First-principles data

[SevenNet-0 (machine-learned potential)] hexagonal MnTe (P63/mmc, #194), +1.2% (0001) biaxial strain: volume = 24.1 Å³ per atom [expt.: unstrained MnTe (Fm-3m): volume = 26.73 Å³/atom (diffraction)]